How well do first-principles methods describe C8H14Cl2N10 (P-1)?

### Volume
| source | value | notes |
|---|---|---|
| r2SCAN+rVV10 | 9.2 Å³/atom | calculated |
| lab | 9.50 Å³/atom | 173 K, diffraction |